With LDA, we obtain for PtHg₂ (P6̄2m, no. 189) a volume of 18.0 Å³/atom. In the lab, PtHg2 (P4/mmm) shows a volume of 21.33 Å³/atom (diffraction).

With HSE, we obtain for Ni₂Zr₂₅Br₄₈ (R3m, no. 160) a calculated band gap of 0.71 eV.

Calculations on LiZn₂InTe₄ (I4̄2m, no. 121) with HSE yield a calculated band gap of 2.26 eV.

With HSE, we obtain for NaBaMnAlS₄ (I4̄, no. 82) a calculated band gap of 3.40 eV.

With r²SCAN, we obtain for Pr₃Nd₂Ge₃ (0001) (P6₃/mcm, no. 193) a surface energy of 0.91 J/m2.

With r2SCANh, we obtain for MgAl2SnN4 (I-4) a volume of 11.9 Å³/atom.

With r2SCAN+U, we obtain for Fe₄B₆O₁₃ (I4̄2m, no. 121) a shear modulus of 76 GPa and a Young's modulus of 202 GPa.

With r²SCAN, we obtain for the (100) surface of SrMo4Re2Se8 (P-1) a surface energy of 0.45 J/m2.

Calculations on In₂Se₇ (P2₁/c, no. 14) with r2SCAN+D4 yield a net magnetic moment of 0.00 μB/atom.

With r2SCAN+rVV10, we obtain for CsZn₄Ga₅Te₃Se₉ (1 0 0) (P1, no. 1) a surface energy of 0.56 J/m2.

Calculations on orthorhombic bismuth chromite with HSE yield a net magnetic moment of 0.00 μB/atom. Experiment gives BiCrO3 (C2/c) a saturation moment per atom of 0.01 μB (in a saturating field, approximate weak net moment of antiferromagnet, below 120 K).

Calculations on Ag3Po2 (Immm) with r²SCAN yield a density of 9.70 g/cm³, an energy above competing phases of 90 meV/atom, a cohesive energy of 2.51 eV/atom and a states at Fermi level of 0.33 per eV per atom.

Calculations on MgAl2GeP4 (Pc) with r²SCAN yield a net magnetic moment of 0.00 μB/atom.

Calculations on Ba₂LuSi₂O₂S₄F₃ (P4/mmm, no. 123) with r2SCAN+U ΔSCF, scaled to measurement yield an estimated energy of Ce³⁺'s lowest 4f-5d absorption of 2.64 eV.

Calculations on Cs₆Ag₂Ta₃Te₁₂ (Fddd, no. 70) (spin-restricted) with r2SCAN+rVV10 yield a volume of 41.6 Å³/atom.

Calculations on Y₂Ni₁₂P₇ (P6̄, no. 174) with r2SCAN+rVV10 yield a density of 7.18 g/cm³, an energy above competing phases of -15 meV/atom, a cohesive energy of 5.23 eV/atom and a states at Fermi level of 0.47 per eV per atom.

With r²SCAN, we obtain for W₂NiOsB₂ (0 1 2) (Pmn2₁, no. 31) (spin-restricted) a surface energy of 3.14 J/m2.

Calculations on TlDyTe₂ (R3̄m, no. 166) with r2SCAN+rVV10 yield a volume of 33.9 Å³/atom.

With r²SCAN, we obtain for TiPdPt₂ (P4/mmm, no. 123) a bulk modulus of 239 GPa.

With r²SCAN, we obtain for RbBaZrNbO₆ (P4/nmm, no. 129) a bulk modulus of 159 GPa.

Calculations on SrAl₂C₂ (P6₃/mmc, no. 194) with r²SCAN yield a density of 3.91 g/cm³ and a cohesive energy of 5.06 eV/atom.

Calculations on Si5O(AsO4)6 (R-3) with r²SCAN yield a net magnetic moment of 0.00 μB/atom.

Calculations on LuHf₂Pt₃Sn₂Bi (0 0 1) (C222₁, no. 20) with r²SCAN yield a surface energy of 1.67 J/m2.

Calculations on InSn₂S₄ (Cmmm, no. 65) with r²SCAN yield a density of 4.71 g/cm³, an energy above competing phases of 58 meV/atom, a cohesive energy of 3.49 eV/atom and a states at Fermi level of 0.26 per eV per atom.